Simulation summary

Formula & Symmetry & Method & Calculated energy gap [eV] & observed \\
\hline
BN & P-6m2 & PBE0@PBE & 6.37 & optical gap 6.04 eV (deep-UV cryogenic micro-photoluminescence of the exciton) \\